Simulation summary

hexagonal Hf3In (space group P63/mmc) / PBEsol / volume 21 Å^3/atom
monoclinic Sn3Te4 (space group C2/m) / vdW-DF2 (remark: doubtful: it relaxed to a cell whose proportions differ from the given one's by over 8%) / volume 38 Å^3/atom
CSe2 (space group Pnma) / rVV10 / volume 28 Å^3/atom
rhombohedral Al4Rh2Ru (space group R3m), +2% biaxial strain in the (0001) plane / PBEsol / volume 15 Å^3/atom
orthorhombic C4Ge4PbSi6Sn (space group Amm2) / GFN1-xTB (tight binding) / volume 17 Å^3/atom
tetragonal RhTa4 (space group I4/m), -1.5% biaxial strain in the (001) plane / PET-MAD-S 1.6 (machine-learned potential) / volume 17 Å^3/atom
33R-SiC (space group R3m), at 12 GPa / MEAM (force field) / volume 10 Å^3/atom; vs measured: SiC (P3m1) at ambient pressure: volume 10.35 Å³/atom (diffraction)
wurtzite TeZn, +1.5% biaxial strain in the (11-20) plane / r2SCAN / volume 29 Å^3/atom; vs measured: unstrained TeZn (P63mc): volume 27.59 Å³/atom (diffraction)
trigonal Ga2In2PSb3 (space group P3m1) / r2SCAN / volume 30 Å^3/atom
tetragonal MnNi12Pt3 (space group P4/mmm) / HISS / volume 13 Å^3/atom
monoclinic Co2CuNiSn4 (space group C2/m) / PBEsol / volume 17 Å^3/atom
cubic Bi2HgSn (space group Fm-3m), at 4.5 GPa / PBEsol / volume 26 Å^3/atom
rhombohedral CdCl6Sn (space group R-3) / HSE06 / volume 26 Å^3/atom
orthorhombic I4K2Mg (space group Cmmm) / PBEsol / volume 45 Å^3/atom
Y6Rh2Al5SnGe4 (space group Amm2) / r2SCAN / volume 20 Å^3/atom
rhombohedral OPu (space group R-3m) / PBEsol / volume 14 Å^3/atom